Computed values

r2SCAN gives orthorhombic Sc5Rh2In4 (space group Pbam, #55) an E_f of -0.77 eV per atom.
In the lab, Fe2TiO5 (pseudobrookite, Cmcm) shows a density of 4.39 g/cm³ (mineral specific gravity). r2SCAN+U gives monoclinic Fe2TiO5 (space group Cc, #9) a volumetric mass density of 4.73 g/cm^3 and an energy above the lowest-energy combination of other phases of 23 meV atom⁻¹.
PBE gives orthorhombic KOs2O6 (space group Amm2, #38) a volumetric mass density of 6.93 g/cm^3, an energy above the lowest-energy combination of other phases of -47 meV atom⁻¹, a cohesive energy of the solid of 5.28 eV per atom and a total density of states (TDOS) at EF of 0.34 per eV per atom.
PBEsol ΔSCF, scaled to measurement predicts that orthorhombic BaBeO2 (space group Cmce, #64) has a lowest Ce³⁺ 4f–5d absorption energy of 3.48 eV and an Eem(Ce³⁺, 5d → 4f) of 2.93 eV.
r2SCAN predicts that rhombohedral Y2Mn5Co12 (space group R-3m, #166) has a net magnetic moment μ of 1.90 μB/atom.
r2SCAN+rVV10 gives monoclinic KB3O5 (space group C2/c, #15) a volumetric mass density of 2.49 g/cm^3, an energy above the lowest-energy combination of other phases of 33 meV atom⁻¹ and a cohesive energy of the solid of 6.38 eV per atom.
r2SCAN gives tetragonal Hf2Ti2Ag3 (space group I4/mmm, #139) (non-spin-polarized) an E_f of -0.05 eV per atom.
r2SCAN gives tetragonal Ni6SiSe2 (space group I4mm, #107) an E_f of -0.32 eV per atom.
r2SCAN+rVV10 predicts that monoclinic Cs2Be3TeS3 (space group Cc, #9) has an E_f of -1.16 eV per atom.
r2SCAN gives orthorhombic ScCuPb (space group Pnma, #62) a volumetric mass density of 8.74 g/cm^3, a cohesive energy of the solid of 3.91 eV per atom and a total density of states (TDOS) at EF of 0.29 per eV per atom.
r2SCAN+U predicts that monoclinic BaMo(PO4)2 (space group C2/m, #12) has a transport spin polarization for the optimal current direction of 0.0 %, a largest altermagnetic band splitting of 0.00 eV and an average altermagnetic spin splitting of 0.000 eV.
r2SCAN+rVV10 gives tetragonal KCu3O4 (space group P4/mmm, #123) a volumetric mass density of 4.43 g/cm^3, an energy above the lowest-energy combination of other phases of 49 meV atom⁻¹ and a cohesive energy of the solid of 4.03 eV per atom.
the Bethe-Salpeter equation (on r2SCAN's bands, from HSE06's gap) gives triclinic LiB4F13 (space group P1, #1) (gap: HSE06) an energy of the lowest optically active exciton (with Eg from HSE06) of 9.62 eV.
r2SCAN+rVV10 predicts that rhombohedral TlCo3TeO8 (space group R-3m, #166) has an E_f of -1.18 eV per atom.
r2SCAN+U+rVV10 predicts that MnSnI4 (space group C2/m) has a net magnetic moment μ of 0.00 μB/atom.
an optimally tuned hybrid (PBE-based) gives orthorhombic BaMo2O5(SeO3)2 (space group Cmc21, #36) a tuned fraction of short-range exact exchange of 26.4 % and a spatial spread of the Wannier orbital on which the hybrid functional is tuned of 0.98 Å².
PBE predicts that monoclinic YHfNbO6 (space group Pc, #7) has an energy above the lowest-energy combination of other phases of 40 meV atom⁻¹.
HSEsol predicts that cubic Cs3AgI4 (space group I-43m, #217) has a theoretical energy gap of 4.07 eV.
r2SCAN predicts that hexagonal ThGeSi (space group P-6m2, #187) has a B0 of 100 GPa.
r2SCAN predicts that cubic LiBe4Zn (space group F-43m, #216) has a mean atomic volume of 9.6 Å^3/atom.
HSE06 gives K4Au2Te (space group Cmmm) a theoretical energy gap of 1.58 eV.
r2SCAN predicts that orthorhombic KLi2BO3 (space group Pnma, #62) has a theoretical smallest direct band-gap energy Eg,dir of 4.92 eV.
an optimally tuned hybrid (PBE-based) gives thortveitite-type In2Si2O7 a tuned fraction of short-range exact exchange of 30.6 % and a spatial spread of the Wannier orbital on which the hybrid functional is tuned of 0.91 Å².
In the lab, CuI (γ, zincblende, F-43m) shows a band gap of 3.12 eV (direct). DD-RSH-CAM with spin-orbit coupling gives beta-CuI (space group P-3m1, #164) a theoretical energy gap of 3.58 eV.